Computed values

Q: What does DFT-LDA give for DyHBr2 (No. 194)?
A: The largest on-site spin moment is 4.860 Bohr magnetons.

Task: estimate the HSE06 hybrid DFT result for Na2MoBr6 (No. 148).
Answer: largest on-site spin moment 1.663 Bohr magnetons

Task: estimate the DFT-LDA result for TiVI6 (No. 162) (at the lattice parameters of ZrVI6).
Answer: largest on-site spin moment 2.089 Bohr magnetons

Task: estimate the DFT (PBEsol) result for Ti6WO12 (No. 148) (remark: doubtful: two programs disagree under PBEsol).
Answer: largest on-site spin moment 0.960 Bohr magnetons

Task: estimate the MVS result for Li2CrOF5 (Cm) (on the lattice of Li2MoOF5).
Answer: largest on-site spin moment 1.244 Bohr magnetons

Task: estimate the MS0 result for AgMn2InTe4 (No. 121) (under biaxial strain of -0.75% in the (001) plane).
Answer: largest on-site spin moment 4.335 Bohr magnetons, E_strained − E_unstrained 0.980 meV atom⁻¹ and mean in-plane stress σ∥ (positive = tensile) -0.214 GPa

Task: estimate the r2SCAN+rVV10 result for Ba2CuNiO4 (No. 12) (under biaxial strain of -1% in the (001) plane).
Answer: largest on-site spin moment 0.563 Bohr magnetons, E_strained − E_unstrained 2.029 meV atom⁻¹ and mean in-plane stress σ∥ (positive = tensile) -2.117 GPa

Task: estimate the TASK result for MgNiO2 (Pmmm) (-4.5% uniaxial strain along [001], other dimensions held).
Answer: largest on-site spin moment 1.527 Bohr magnetons

Task: estimate the r2SCAN+rVV10 result for CaMnSi2O6 (No. 148) (under uniaxial strain of -2% in the [11-20] direction).
Answer: largest on-site spin moment 4.406 Bohr magnetons, E_strained − E_unstrained 1.805 meV atom⁻¹ and uniaxial stress (tension positive) -2.291 GPa

Task: estimate the MGGAC result for GdGa3O6 (No. 146) (under uniaxial strain of +2.4% in the [0001] direction).
Answer: largest on-site spin moment 6.794 Bohr magnetons

Q: What does PBEsol+SOC give for Cu2InSbO6 (No. 146)?
A: The largest on-site spin moment is 0.651 Bohr magnetons and the magnitude of the largest atomic orbital magnetic moment is 0.077 Bohr magnetons.

Q: What does r2SCAN meta-GGA give for Co3MgC (No. 221) (at the lattice parameters of Co3ZnC) (remark: doubtful: the run may have ended in a false, metastable or unconverged electronic or spin state)?
A: The largest on-site spin moment is 1.342 Bohr magnetons.

Task: estimate the r2SCAN+D3(BJ) result for α-AuO2F6 (4 GPa).
Answer: largest on-site spin moment 0.332 Bohr magnetons

Task: estimate the r2SCAN+rVV10 result for Mn3HgTe4 (P1) (+3% uniaxial strain along [010]).
Answer: largest on-site spin moment 4.512 Bohr magnetons

Task: estimate the r2SCAN meta-GGA result for CaZn3V2O8 (No. 166).
Answer: largest on-site spin moment 0.864 Bohr magnetons and E_mix (ref. Ca2VO4 and Zn2VO4, both Fd-3m) 21.92 meV atom⁻¹

Task: estimate the LAK result for Ba2LuFeO6 (No. 225) (remark: not the ground state).
Answer: largest on-site spin moment 2.779 Bohr magnetons

Task: estimate the N12-SX result for MnSnF6 (P-1) (remark: not the ground state).
Answer: largest on-site spin moment 4.611 Bohr magnetons

Experiment gives unstrained Cu2MnSnS4 (I-42m) an ordered moment of 4.28 μB (single crystal, for Mn, 2 K, single-crystal neutron diffraction).
Q: What does HSE06 hybrid DFT give for stannite Cu2MnSnS4 (under biaxial strain of +1% in the (110) plane)?
A: The largest on-site spin moment is 4.475 Bohr magnetons, the E_strained − E_unstrained is 1.517 meV atom⁻¹ and the mean in-plane stress σ∥ (positive = tensile) is 1.168 GPa.

Q: What does DFT (PBEsol) give for Ni2Ag3 (No. 166) (remark: doubtful)?
A: The largest on-site spin moment is 0.245 Bohr magnetons.

When LaFeO3 (Pnma) is measured, the ordered moment is 3.77 μB (powder, for Fe, time-of-flight neutron diffraction).
Task: estimate the HISS result for rhombohedral LaFeO3.
Answer: largest on-site spin moment 4.253 Bohr magnetons

Q: What does MS2 give for Mg3VO4 (No. 65) (remark: not the ground state)?
A: The largest on-site spin moment is 2.606 Bohr magnetons.

Task: estimate the HISS result for MnZnCl2 (No. 12).
Answer: largest on-site spin moment 4.645 Bohr magnetons

Measurements on unstrained CaCoOS (P63mc) find an ordered moment of 2.72 μB (for Co, 8 K, neutron powder diffraction).
Q: What does vdW-DF-cx give for CaCoOS (No. 36) (+3% [010]/[100] shear strain)?
A: The largest on-site spin moment is 2.089 Bohr magnetons.

Q: What does r2SCAN meta-GGA give for Rb2MnSnS4 (No. 121)?
A: The largest on-site spin moment is 4.419 Bohr magnetons.